DFT results

We ran r2SCAN on NaSr2LaMg4Be4Al8N16 (I-4) (spin-paired calculation) and found that its density is 3.76 g/cc and its cohesion energy is 5.04 eV/atom.
We ran r2SCAN on the (102) surface plane of Zr6O11 (Pmm2) (remark: may be polar) and found that its surface formation energy is 1.29 J m-2.
When the (001) surface plane of Na3AuGa4Si8O24 (P2) is calculated with r2SCAN, the surface formation energy is 1.02 J m-2.
We ran r2SCAN on Ca2DyNbO6 (Pc) (remark: without LO-TO splitting) and found that its highest optical phonon frequency at Γ is 739 cm^-1.
We ran r2SCANh on Al3BC (P6_3/mmc) and found that its theoretical minimum direct band gap is 2.45 eV, its density is 2.87 g/cc and its energy relative to competing phases is 7 meV per atom.
When Be2Ge3As2Te (P-4m2) is calculated with G0W0 with spin-orbit coupling, the theoretical energy gap is 1.27 eV.
We ran RPBE on the (010) surface plane of Fe5Co9NiSi5 (Pmn2_1) and found that its RPBE ΔE_ads(*O) is -0.07 eV.
When Ti7MoN8 (P4/mmm) is calculated with r2SCAN, the atomic volume is 9.6 Å³ per atom.
When Sc2ZrN (P6_3/mmc) is calculated with r2SCAN, the density is 4.55 g/cc, the energy relative to competing phases is 75 meV per atom, the cohesion energy is 5.67 eV/atom and the N(E_F) is 0.54 per eV per atom.
We ran r2SCAN on Cs2HfTa3O9F3 (P2_13) and found that its total magnetic moment per atom is 0.00 Bohr magnetons per atom.
When Rb2CuVTe2Se2 (C2/c) is calculated with r2SCAN+rVV10, the B_0 is 20 GPa.
We ran r2SCAN on Mg2TaN3 (C2/c) and found that its B_0 is 159 GPa.
When the Va(N)[0] defect in Ti7Nb2N9 (R-3m) (N-rich conditions) is calculated with r2SCAN, the formation energy E_f is 2.99 eV.
When Sr2ScRhO6 (P2_1/c) is calculated with r2SCAN, the density is 5.52 g/cc, the energy relative to competing phases is -67 meV per atom, the cohesion energy is 5.60 eV/atom and the N(E_F) is 0.32 per eV per atom.
When Li2MgMo6Se8 (P1) is calculated with r2SCAN, the E_form is -0.85 eV/atom.
When Ta2CoRu (Fm-3m) is calculated with r2SCAN, the atomic volume is 15.2 Å³ per atom.
When Mg8Si7PoF48 (P-1) is calculated with r2SCAN, the atomic volume is 11.5 Å³ per atom.
We ran r2SCAN on Ag24GaSi7O32 (R3) and found that its largest local moment is 0.28 μB, its μ_0M is 0.12 T, its modulus of the electron spin polarization P(E_F) is 38 % and its magnetic energy difference ΔE = E_other − E_FM (lowest-energy other order) is 5 meV per magnetic atom.
When B8 BaO (compare: structure) is calculated with PBEsol, the V_PBEsol is 19.87 Å³ per atom and the PBEsol formation enthalpy ΔH_f at 0 K is -2.594 eV/atom. Experiment gives BaO (NaCl type, Fm-3m) a formation enthalpy of -553.5 kJ/mol, or -2.868 eV/atom (298 K).
When Sr2NBr (R-3m) is calculated with r2SCAN, the atomic volume is 24.5 Å³ per atom. Experiment gives it a volume of 24.37 Å³/atom (diffraction).
We ran r2SCAN+U on Ca7YCr7SiO32 (I222) and found that its shear modulus G is 33 GPa and its tensile modulus is 88 GPa.
We ran r2SCAN on Ba2SrCu2Sc2O5Se2 (Cmmm) and found that its E_form is -2.63 eV/atom.
We ran PBEsol on SrBiO3 (P2_1/c) and found that its atomic volume is 15.3 Å³ per atom. As measured, SrBiO3 (P21/c) has a volume of 15.38 Å³/atom (diffraction).
When K2SnSe2S (C2/m) is calculated with r2SCAN+rVV10, the total magnetic moment per atom is 0.00 Bohr magnetons per atom.
We ran r2SCAN on HfTa2Nb2W12Os2 (R-3m) and found that its atomic volume is 16.3 Å³ per atom.
We ran r2SCANh on CuFeS2 (I-42d) and found that its theoretical energy gap is 1.32 eV. In experiments on it, the band gap is 0.53 eV (chalcopyrite, 298 K).
We ran r2SCAN on Fe2Au (I4_1/amd) and found that its total magnetic moment per atom is 2.02 Bohr magnetons per atom.
When TaW2ReS8 (Cm) is calculated with HSE06, the theoretical energy gap is 1.29 eV.
When Na2CN2 (C2/m) is calculated with r2SCAN, the E_form is -0.58 eV/atom.
When Ru2TaO6 (P4_2/mnm) is calculated with r2SCAN, the total magnetic moment per atom is 0.00 Bohr magnetons per atom.
When the (203) surface plane of Ta7N9 (C2/m) (slab: large) is calculated with RPBE, the RPBE ΔE_ads(*H) is -0.25 eV.
We ran HSE06 on Ca2SeS (R3m) and found that its theoretical energy gap is 2.83 eV.